Computed values

GGA-PBEsol run on CsAg2In2As3 [P-4m2], Sn substituting for In, under -0.75% of biaxial strain in the (001) plane, 25% Sn finished: cell length a = 4.381 angstrom, c-axis length = 10.84 angstrom, average distance from the dopant site to its 8 nearest neighbors = 3.000 angstrom, atomic volume change ΔΩ/Ω0 = 0.589 %
GGA-PBE run on monoclinic W3MoGe3Si5 [#8], Zn(Ge) (next to 1 Ge, 4 Si and 5 W), doped with 11.1% zinc finished: cell length a = 8.049 angstrom, cell length b = 4.616 angstrom, c-axis length = 9.236 angstrom, average distance from the dopant site to its 10 nearest neighbors = 2.676 angstrom, atomic volume change ΔΩ/Ω0 = -0.103 %
PBE+D3(BJ) run on trigonal In3GaSe3S [#156] finished: cell length a = 3.922 angstrom, c-axis length = 16.54 angstrom
GGA-PBEsol run on CuAu-I ordered In0.5Ga0.5As finished: cell length a = 4.148 angstrom, c-axis length = 5.903 angstrom
GGA-PBEsol run on CuAlTe2 [I-42d] finished: cell length a = 6.003 angstrom, c-axis length = 11.93 angstrom [lab value: a = 5.976, c = 11.8 Å (chalcopyrite, 298 K)]
GGA-PBEsol run on hexagonal Mn2Mo3O8 [#186], Cu(Mn) (3-fold site), 1 of 4 replaced (remark: not the ground state; doubtful: this method may have relaxed the cell to another structure than the given one) finished: cell length a = 5.743 angstrom, c-axis length = 10.55 angstrom, average distance from the dopant site to its 3 nearest neighbors = 2.012 angstrom
r²SCAN run on orthorhombic InAl2As2Sb [#44] finished: cell length a = 4.207 angstrom, cell length b = 4.234 angstrom, c-axis length = 17.95 angstrom
GGA-PBEsol run on In2S3 [Cc] finished: cell length a = 11.96 angstrom, cell length b = 6.931 angstrom, c-axis length = 7.349 angstrom, lattice angle β of the conventional cell = 123.5 °
GGA-PBEsol run on rhombohedral In3GaAlP5 [#160] finished: cell length a = 4.035 angstrom, c-axis length = 49.58 angstrom
r²SCAN run on monoclinic scandium oxide (Sc2O3) [#12] finished: cell length a = 11.82 angstrom, cell length b = 3.152 angstrom, c-axis length = 6.757 angstrom, density = 3.808 g/cc, avg. NN distance rNN = 2.032 angstrom, lattice angle β of the conventional cell = 107.2 ° [lab value: Sc2O3 (body-centred cubic, Ia-3): density = 3.864 g/cm³]
GGA-PBE run on Ca3Ag3P2Bi [P3] finished: cell length a = 7.321 angstrom, c-axis length = 4.343 angstrom
GGA-PBEsol run on tetragonal ordered Hf0.5Zr0.5C [#123], Ti(Zr), 1 of 8 replaced finished: cell length a = 3.265 angstrom, c-axis length = 4.619 angstrom, average distance from the dopant site to its 6 nearest neighbors = 2.259 angstrom, atomic volume change ΔΩ/Ω0 = -1.302 %
rev-vdW-DF2 run on Mo4S5Se3 [P3m1] finished: cell length a = 3.217 angstrom, c-axis length = 25.17 angstrom
GGA-PBEsol run on moncheite (platinum ditelluride) finished: cell length a = 4.045 angstrom, c-axis length = 5.122 angstrom [lab value: a = 4.01, c = 5.201 Å (CdI2 type)]
GGA-PBEsol run on L21 TiFe2Sn finished: cell length a = 5.968 angstrom [lab value: a = 6.065 Å (L2_1 full Heusler, 300 K, synchrotron powder XRD)]
r2SCAN+D3(BJ) run on trigonal ordered MoS1.5Te0.5 [#156], Bi(Te), 1 of 4 replaced finished: cell length a = 3.249 angstrom, c-axis length = 12.80 angstrom, average distance from the dopant site to its 3 nearest neighbors = 2.887 angstrom, atomic volume change ΔΩ/Ω0 = 0.157 %
GGA-PBE run on monoclinic ordered Hf0.5Ti0.5S2 [#7] finished: cell length a = 6.038 angstrom, cell length b = 5.972 angstrom, c-axis length = 6.245 angstrom
GGA-PBE run on trigonal InGa5N6 [#156], Si(Ga) (site 1 of 5), doped with 20% silicon finished: cell length a = 3.261 angstrom, c-axis length = 16.05 angstrom, average distance from the dopant site to its 4 nearest neighbors = 1.900 angstrom, atomic volume change ΔΩ/Ω0 = -0.928 %
GGA-PBEsol run on monoclinic ordered Mg0.8Zn0.2O [#12] finished: cell length a = 9.900 angstrom, cell length b = 2.988 angstrom, c-axis length = 7.311 angstrom
GGA-PBEsol run on monoclinic In4PAsSb2 [#8], ε_biaxial = +3%, strain plane (001) in the ordered-cell basis finished: cell length a = 15.15 angstrom, cell length b = 4.552 angstrom, c-axis length = 7.483 angstrom
GGA-PBE run on δ-tungsten mononitride finished: cell length a = 2.863 angstrom, c-axis length = 2.911 angstrom [lab value: a = 2.893, c = 2.826 Å (simple hexagonal, 298 K)]
GGA-PBE run on hexagonal ordered Ge1.5Si1.5N4 [#174], C(N) (next to 3 Si), 1 of 16 replaced finished: cell length a = 7.979 angstrom, c-axis length = 3.023 angstrom, average distance from the dopant site to its 3 nearest neighbors = 1.836 angstrom, atomic volume change ΔΩ/Ω0 = 1.507 %
GGA-PBEsol run on cubic Ba2ZrTiO6 [#225], Sr(Ba), 1 of 8 replaced finished: cell length a = 8.131 angstrom, average distance from the dopant site to its 12 nearest neighbors = 2.849 angstrom, atomic volume change ΔΩ/Ω0 = -0.554 %
GGA-PBEsol run on monoclinic MgCd2ZnO4 [#6] finished: cell length a = 5.275 angstrom, cell length b = 3.409 angstrom, c-axis length = 6.130 angstrom